Within rVV10, the (001) surface of beta-TaNO (P2_1/c, #14) (10.3-Å-thick slab) is found to have a conduction band minimum below the vacuum level of 5.27 eV.
The (001) surface of ZrTiO4 (zirconium titanate) (P2/c, #13) (10.2-Å-thick slab) was studied in HSE06, where its conduction band minimum below the vacuum level equals 3.17 eV.
Within r2SCAN+D3(BJ), the (11-20) surface of LuGaO3 (R3c) (5.4 Å film) is found to have a conduction band minimum below the vacuum level of 3.35 eV.
The (0001) surface of K3Sb (tripotassium antimonide) (P6_3/mmc, #194) (21.4-Å-thick slab) was studied in PBE, where its conduction band minimum below the vacuum level equals 1.87 eV. In the lab, K3Sb (hexagonal, P63/mmc) shows an electron affinity of 1.6 eV (n-type photocathode).
The (001) surface of B1 yttrium(III) nitride (9.8-Å-thick slab) was studied in HSE06@PBE, where its conduction band minimum below the vacuum level equals 2.51 eV.
Within LDA, a two-dimensional (2D) nanosheet of alpha-germanium(II) selenide (Pnma, #62) (3-layer) is found to have a conduction band minimum below the vacuum level of 4.11 eV. As measured, GeSe (Pnma) has an electron affinity of 4.27 eV (ionisation energy less the band gap).
Within HSEsol, the (11-20) surface of InGaPAs (P3m1) (4.1 Å film) is found to have a conduction band minimum below the vacuum level of 3.62 eV.
A two-dimensional (2D) nanosheet of 2H-gallium monosulfide (2-layer) was studied in r2SCAN+rVV10, where its conduction band minimum below the vacuum level equals 3.89 eV.
The (11-20) surface of AuAlTe2 (R3m, #160) (8.9-Å-thick slab) was studied in PBEsol, where its conduction band minimum below the vacuum level equals 3.98 eV.
A two-dimensional (2D) nanosheet of PbI2 (plumbous iodide) was studied in LDA, where its conduction band minimum below the vacuum level equals 4.00 eV.
Within PBE+D3, a two-dimensional (2D) nanosheet of Sn3S2Se3Te is found to have a conduction band minimum below the vacuum level of 5.31 eV.
A slab cut parallel to the (100) plane of HfO2 (hafnium(IV) oxide) (~12 Å thick) was studied in WC, where its conduction band minimum below the vacuum level equals 3.94 eV.
Within PBE, the (010) surface of orthorhombic stannous sulfide (Pnma, #62) (6.0-Å-thick slab) is found to have a conduction band minimum below the vacuum level of 4.25 eV. Experimentally, SnS (Pnma) has an electron affinity of 3.65 eV (single crystal, 300 K, XPS and IPES).
Within MS2, the (110) surface of chalcopyrite CdGeAs2 (I-42d) (8.4 Å film) is found to have a conduction band minimum below the vacuum level of 4.41 eV.
Within PBE, the (11-20) surface of wurtzite carborundum (film thickness: 7.7 Å, termination: H) is found to have a conduction band minimum below the vacuum level of 2.11 eV.
The (10-10) surface of wurtzite zinc monoxide (11.2-Å-thick slab) was studied in HSE06@PBE, where its conduction band minimum below the vacuum level equals 4.77 eV. In the lab, the (10-10) surface of ZnO (P63mc) shows an electron affinity of 4.6 eV (single crystal, (10-10) face, sputtered and annealed, extrapolated to time zero after annealing, ARUPS).